Calculated properties

With PBE+D3(BJ), we obtain for monoclinic H2CdO2 a formation energy per atom of -1.09 eV/atom. Experimentally, H2CdO2 (P-3m1) has a formation enthalpy of -135 kcal/mol (298 K).
Calculations on RbTl5Cl5Br [Pmmm] (-2.4% (001) biaxial strain) with GGA-PBE yield a cell parameter a of 4.545 Å, a b of 6.477 Å, a cell parameter along the c axis of 14.32 Å, a mass per unit volume of 5.376 g cm⁻³, a mean nearest-neighbor separation of 3.239 Å and a smallest first-neighbour distance of rubidium of 3.239 Å.
With rSCAN, we obtain for rhombohedral RbGeI3 [R3m] (+3% biaxial strain in the (10-10) plane, other dimensions held) (remark: doubtful: the k-mesh, or the interpolation on it, may be too coarse) a direction-averaged hole mass m_h (harmonic mean) of 0.253 mₑ and a strain energy E_s of -8.891 meV atom⁻¹.
With GGA-PBE, we obtain for NbAlO4 [Imm2] (+2% (001) biaxial strain) a strain energy E_s of 4.532 meV atom⁻¹ and a mean in-plane normal stress in the tension-positive convention of 2.172 GPa.
Calculations on TiAl2SrO6 [P4/mmm] with rigid-ion Morse (force field) yield a stiffness matrix element C11 of 207.1 GPa, a stiffness matrix element C12 of 224.1 GPa, a stiffness matrix element C13 of 131.5 GPa, a stiffness matrix element C33 of 314.6 GPa and a stiffness matrix element C44 of 36.34 GPa.
With LDA, we obtain for hexagonal LiO (+1.5% (0001) biaxial strain) an electron effective mass of 0.93 mₑ.
With MACE-MPA-0+D3(BJ) (machine-learned potential), we obtain for YLaS3 [P3m1] (+0.5% uniaxial deformation along [11-20]) an atomic volume of 24.5 Å3/atom.
Calculations on HfSSe [P3m1] (+1.5% (0001) biaxial strain) with PBE+D3(BJ) yield an electron effective mass of 0.56 mₑ.
Calculations on TaHfN [Pm] (ordered Pm structure with 50% unlike-atom pairs) with GGA-PBEsol yield an atomic volume of 13.9 Å3/atom.
Calculations on Ni3FeSi8 [Cmmm] with GGA-PBEsol yield a formation energy per atom of -0.50 eV/atom.
With rVV10, we obtain for GeSb2SeTe3 [R3m] (-0.5% biaxial strain in the (0001) plane) a strain component in the direction normal to (0001) of 0.584 %.
With GGA-PBE, we obtain for Fe2AgLiO4 [P2/m] an atomic volume of 12.2 Å3/atom.
With GGA-PBE, we obtain for Rh2O3(III)-type In2O3 an atomic volume of 13.0 Å3/atom. As measured, In2O3 (R-3c) has a volume of 12.61 Å³/atom (diffraction).
With rev-vdW-DF2, we obtain for AuCl [P42/ncm] an atomic volume of 24.9 Å3/atom.
Calculations on Na3OCl [Pm-3m] (-1% biaxial strain in the (111) plane) with GW (G0W0 from PBEsol) yield a computed bandgap of 4.17 eV.
With r2SCAN+D3(BJ), we obtain for Zn5CdSTe5 [P3m1] an electron effective mass of 0.17 mₑ.
Calculations on a 2D form of PbI2 with rSCAN yield a mean 2D Young's modulus of 14.38 N/m.
Calculations on HfZr3Se8 [P1] with GGA-PBEsol yield a computed minimum direct band gap of 0.599 eV.
With GGA-PBEsol, we obtain for ScBiAu2O4 [P-3m1] (ε_biax = +1.5% in the (0001) plane, all other strains zero) a strain energy E_s of 4.194 meV atom⁻¹ and a mean in-plane normal stress in the tension-positive convention of 2.970 GPa.
Calculations on Mo2WSi6 [C222] (-3% uniaxial deformation along [010]) with HSE06 yield a computed minimum direct band gap of 1.054 eV.
With r²SCAN, we obtain for a 2D form of TaSe2 (in-plane ε_xx = ε_yy = +1.2%) a WF of 5.58 eV.
With HSE06@PBE, we obtain for ordered Mg0.5Hg0.5Se [P63mc] a computed minimum direct band gap of 1.008 eV.
With GGA-PBE, we obtain for ordered TlAlS0.5Se1.5 [P3m1] a computed bandgap of 0.64 eV.
Calculations on V6TaN7 [R-3] with r²SCAN yield an electronic DOS in a window of about ±0.4 eV centered on the Fermi energy of 0.654 states/eV per atom.
Calculations on hexagonal InGaO3 [P63/mmc] (+1.5% uniaxial strain along [0001], other dimensions held) with GGA-PBE yield a strain energy E_s of 2.069 meV atom⁻¹ and a uniaxial stress (tension positive) of 3.869 GPa.
Calculations on gamma-CuBr [F-43m] (+3% (001) biaxial strain) with PET-OMAD-S (machine-learned potential) yield a strain energy E_s of 3.097 meV atom⁻¹ and a mean in-plane normal stress in the tension-positive convention of 0.813 GPa.
Calculations on PtCsGe3 [I4mm] with GGA-PBEsol yield an atomic volume of 22.2 Å3/atom.
Calculations on Li3NbS4 [P-43m] with GGA-PBEsol yield a mass per unit volume of 1.843 g cm⁻³, a mean nearest-neighbor separation of 2.359 Å, a cell parameter a of 6.018 Å and a mean distance between the niobium site and the 4 closest atoms of 2.266 Å. Measurements on Li3NbS4 (rock salt) find a density of 2.92 g/cm³ (powder, mechanochemically prepared, may contain amorphous phase, gas pycnometry).
With PET-OMAD-S (machine-learned potential), we obtain for AlY3O6 [Cm] (-2.4% (001) biaxial strain) a strain energy E_s of 10.68 meV atom⁻¹ and a mean in-plane normal stress in the tension-positive convention of -5.258 GPa.
With GGA-PBEsol, we obtain for CuLaOSe [P4/nmm] a static dielectric constant of 20.6.
With GGA-PBEsol, we obtain for Zn3BeS4 [P3m1] a static dielectric constant of 8.5.
With PET-OMat-S (machine-learned potential), we obtain for CrNb4CN4 [R3m] a G_H of 118.5 GPa, a polycrystalline Young's modulus (Hill) of 305.1 GPa, a stiffness matrix element C11 of 384.0 GPa, a stiffness matrix element C12 of 129.2 GPa, a stiffness matrix element C13 of 191.4 GPa and a stiffness matrix element C33 of 371.3 GPa.